First-principles data

* 6H-carborundum (space group P6_3mc), +5.4% shear, axes [11-20] and [0001]: PBE calculated smallest direct gap 3.014 eV; vs experiment: unstrained SiC (cubic, F-43m): smallest direct gap = 6.0 eV (300 K)
* thortveitite-type Mg2As2O7 (space group C2/m), -2% biaxial strain in the (001) plane: PBE calculated smallest direct gap 3.137 eV
* Mg2AsI (space group R3m), +3% uniaxial strain along [11-20], other dimensions held: PBE+D3(BJ) calculated smallest direct gap 0.672 eV
* InScYN3 (space group P3m1), (0001) biaxial strain, ε = -1.5%: HSE06 calculated smallest direct gap 3.071 eV
* tetragonal perovskite barium titanium oxide: HSE06 calculated smallest direct gap 3.797 eV; vs experiment: smallest direct gap = 3.05 eV (tetragonal, single crystal, 298 K, from k^2 extrapolation, optical absorption edge)
* cubic Ba2BiTaO6 (space group Fm-3m): PBE calculated smallest direct gap 2.635 eV; vs experiment: Ba2BiTaO6 (R-3): band gap = 3.2 eV (film, 40 nm, optical absorption)
* Mg2SnGeO6 (space group R3), on the lattice of Mg2TiGeO6: PBEsol calculated smallest direct gap 3.677 eV
* ordered Ge0.5Si0.5O2 (space group Cmmm), +1% equibiaxial strain in (100), other strain components zero: PBE calculated smallest direct gap 2.394 eV
* ordered Sc0.5Ga0.25Al0.25N (space group Pmm2): PBE calculated smallest direct gap 1.880 eV
* Zn4S3Se (space group P3m1), +2% uniaxial strain along [11-20], other dimensions held: HSE06@PBE calculated smallest direct gap 2.615 eV
* AlGa2PAs2 (space group C2), +2.25% equibiaxial strain in (001), other strain components zero: PBEsol calculated smallest direct gap 0.864 eV
* GaBP2 (space group P3m1), +2% biaxial strain in the (0001) plane, other dimensions held: PW91 calculated smallest direct gap 0.717 eV
* ScTaO4 (space group P-4m2): GW (G0W0 from PBE) calculated smallest direct gap 4.086 eV
* AlAuSSe (space group Pmm2): HSE06 calculated smallest direct gap 0.478 eV
* titanium(IV) oxide (space group P3_121): GW (G0W0 from PBE) calculated smallest direct gap 5.727 eV; vs experiment: TiO2 (anatase, I41/amd): smallest direct gap = 3.5 eV
* Pb3SSe2 (space group P-3m1): HSE06@PBE calculated smallest direct gap 0.565 eV